CuHfPd2 (Pmmn); r²SCAN; V/N 15.3 Å^3/atom
CaIn2Ir2 (I4/mmm), uniaxial strain ∥ [001]: +1%; GGA-PBEsol; V/N 21.2 Å^3/atom
Cd2MnO3 (P-3m1); GGA-PBEsol; V/N 12.2 Å^3/atom
TiY5Zn6 (Immm); HSE; V/N 21.6 Å^3/atom
FeGaIn (Pmmm), AFM stacking of FM (010) layers; GGA-PBEsol; V/N 16.8 Å^3/atom
CrMn3Mo2 (R-3m); GGA-PBEsol; V/N 12.2 Å^3/atom
Ti3Cu7 (C2/m); MACE-MPA-0 (machine-learned potential); V/N 13.7 Å^3/atom
trititanium aluminide (P6_3/mmc); HSE; V/N 16.4 Å^3/atom [experiment: volume 16.72 Å³/atom (300 K, diffraction)]
AgIn3P2Te2 (P-4m2); r²SCAN; V/N 29.6 Å^3/atom
CaCrRh2 (P4/mmm), at 3 GPa; r²SCAN; V/N 16.0 Å^3/atom
V10MnCuSi4 (I-42m), at 10 GPa; PET-MAD-S 1.6 (machine-learned potential); V/N 11.9 Å^3/atom
F6ITl (R-3m); PET-MAD-S 1.6 (machine-learned potential); V/N 18.2 Å^3/atom
ordered BaCaHgAs0.5P0.5Bi (Cm); MACE-MPA-0+D3(BJ) (machine-learned potential); V/N 30.2 Å^3/atom
LaMg5Sr4 (P4/mmm); r2SCAN+rVV10; V/N 35.3 Å^3/atom
CoPdSi2 (P4mm); r²SCAN; V/N 12.6 Å^3/atom
Pb3CdS4 (P-43m); r²SCAN; V/N 33.1 Å^3/atom
C18H10Cl2O2S2 (P2_1/c); HSE06+D3(BJ); V/N 11.2 Å^3/atom [experiment: volume 11.04 Å³/atom (130 K, diffraction)]
AsBInP (R3m); GGA-PBEsol; V/N 17.8 Å^3/atom
W3Au (Pm-3n), -0.8% uniaxial strain along [111]; SevenNet-l3i5 (machine-learned potential); V/N 16.5 Å^3/atom
CdPt2Sc (P4/mmm), at 20 GPa; r²SCAN; V/N 15.7 Å^3/atom
AlFS (P2_1/m); HSE06+D3(BJ); V/N 18.4 Å^3/atom
S2Sc3Te (P-3m1), at 2 GPa; rev-vdW-DF2; V/N 21.5 Å^3/atom
AlBiS2 (P2/c); r²SCAN; V/N 22.1 Å^3/atom
Al4As3GaN2 (I-4m2), at 12 GPa; PET-OMat-S (machine-learned potential); V/N 15.6 Å^3/atom
AlB2Ga2Sb5 (R3m); GGA-PBEsol; V/N 24.3 Å^3/atom
ordered SrSn0.75Si0.25 (Pmm2), uniaxial strain ∥ [001]: -1.5%; LDA; V/N 30.7 Å^3/atom
diarsenic trioxide (R3m), uniaxial strain ∥ [1-100]: -2%; PET-OMat-S+D3(BJ) (machine-learned potential) (remark: doubtful: it relaxed to a cell whose proportions differ from the given one's by over 8%); V/N 17.9 Å^3/atom [experiment: unstrained As2O3 (P21/c): volume 16.56 Å³/atom (diffraction)]
HgPb4S5 (R-3m); HSE; V/N 25.3 Å^3/atom
NiAs-type PtSn (P6_3/mmc); LAK; V/N 21.2 Å^3/atom [experiment: volume 19.91 Å³/atom (diffraction)]
RbNa2Cu3P2 (R-3m); GGA-PBEsol; V/N 19.9 Å^3/atom
La2Rh4PdBi3 (P-4m2); HISS; V/N 21.7 Å^3/atom
La3Te4 (I-43d), uniaxial strain ∥ [110]: -1%; GGA-PBEsol; V/N 30.7 Å^3/atom [experiment: unstrained La3Te4 (I-43d): volume 31.79 Å³/atom (diffraction)]